First-principles data

Within PBE0, tetragonal gallium tantalate (I4_1md, No. 109) is found to have an atomic volume of 10.8 A^3/atom. Within DFT (r2SCAN), W7Re2B4C7 (P3m1) is found to have an atomic volume of 10.0 A^3/atom. In experiments on ZnIn2Se4 (I-4), the volume is 26.60 Å³/atom (diffraction). Within r2SCAN+rVV10, ZnIn2Se4 (Fd-3m) is found to have an atomic volume of 24.6 A^3/atom. Within DFT (r2SCAN), hexagonal Ni9Sb8 (P-6m2, No. 187) is found to have an atomic volume of 16.6 A^3/atom.